## Ti2VAu [Ama2, no. 40]
PBEsol results
transverse sound velocity vt of the polycrystalline aggregate: 3.115 km s⁻¹
θD from elastic constants: 416.5 K

## Ca3SiO [Imma], -4.5% biaxial strain in the (010) plane
MACE-MPA-0 (machine-learned potential) results
average volume per atom: 20.3 Å3/atom
experiment: unstrained Ca3SiO (Pnma): volume 20.98 Å³/atom (diffraction)